PBE0@PBE run on 2H-WSSe in P63mc, sheet, 1 layer finished: calculated direct band gap = 2.986 eV; vs experiment: WSSe (alloy, P63/mmc): optical gap 1.77 eV (1 layer, micro-photoluminescence peak)
HSE06@PBE run on rock-salt PbTe(001) surface in Fm3̄m, film 12.9 angstroms in thickness finished: calculated direct band gap = 1.424 eV; vs experiment: bulk PbTe (rocksalt, Fm-3m): smallest direct gap 0.32 eV (300 K)